{"compound": "rhombohedral cadmium chloride CdCl2", "space_group": "R-3m, No. 166", "method": "DFT-HSE06", "calculated min. direct gap [eV]": 5.13, "expt.": "band gap = 6.4 eV (single crystal, near-normal-incidence reflectance)"}
{"compound": "orthorhombic strontium tin selenide SrSn2Se4", "space_group": "Fdd2, No. 43", "method": "DFT-PBE", "calculated min. direct gap [eV]": 1.05}
{"compound": "orthorhombic ZnSiN2", "system": "geometry: r2SCAN", "method": "G0W0@HSE06", "calculated min. direct gap [eV]": 5.88}
{"compound": "Ba6Al4(B6O13)(B6O14)(BO3)2", "space_group": "P-1", "system": "on the r2SCAN structure", "method": "r2SCANh", "calculated min. direct gap [eV]": 6.00}
{"compound": "orthorhombic cesium terbium cadmium selenide CsTbCdSe3", "space_group": "Cmcm, No. 63", "method": "DFT-HSE06", "remark": "4f levels left out", "calculated min. direct gap [eV]": 3.06, "expt.": "band gap = 2.67 eV (single crystal, (010) face)"}
{"compound": "antifluorite Li2Se", "space_group": "Fm-3m, No. 225", "method": "r2SCAN0", "calculated min. direct gap [eV]": 5.48}
{"compound": "cubic cobalt oxide Co3O4", "space_group": "Fd-3m, No. 227", "method": "r2SCANh", "calculated min. direct gap [eV]": 2.70}
{"compound": "alpha-Ag3VO4", "system": "geometry: r2SCAN", "method": "DFT-HSE06", "calculated min. direct gap [eV]": 2.45}
{"compound": "tetragonal SrMg3SiN4", "space_group": "I4_1/a, No. 88", "method": "HSEsol", "calculated min. direct gap [eV]": 4.22}
{"compound": "sapphire (Al2O3)", "method": "PBE0", "calculated min. direct gap [eV]": 8.91, "expt.": "band gap = 8.8 eV (α, 300 K)"}
{"compound": "monoclinic NiP2", "space_group": "C2/c, No. 15", "method": "PBE0", "calculated min. direct gap [eV]": 2.10, "expt.": "band gap = 0.5 eV (monoclinic, polycrystal, thermal gap, extrapolated to 0 K, resistivity versus temperature)"}
{"compound": "perovskite SmScO3", "system": "geometry: r2SCAN", "method": "DD-r2SCANH", "remark": "4f levels left out", "calculated min. direct gap [eV]": 7.13, "expt.": "SmScO3 (Pnma): optical gap = 5.55 eV (from extrapolating the direct absorption edge, at an unstated temperature, by spectroscopic ellipsometry, on a film)"}
{"compound": "cotunnite (PbCl2)", "method": "BEEF-vdW", "calculated min. direct gap [eV]": 3.99, "expt.": "band gap = 4.88 eV (orthorhombic, 298 K)"}
{"compound": "orthorhombic ZrGeTe4", "space_group": "Cmc2_1, No. 36", "system": "lattice parameters and atomic positions from r2SCAN+rVV10", "method": "G0W0@r2SCAN", "calculated min. direct gap [eV]": 0.89}
{"compound": "SnGeS3", "space_group": "P21/c", "method": "r2SCAN+rVV10, corrected for spin-orbit coupling", "calculated min. direct gap [eV]": 1.84, "expt.": "band gap = 2.23 eV"}
{"compound": "antifluorite Li2S", "method": "HSE06+D3", "calculated min. direct gap [eV]": 5.84}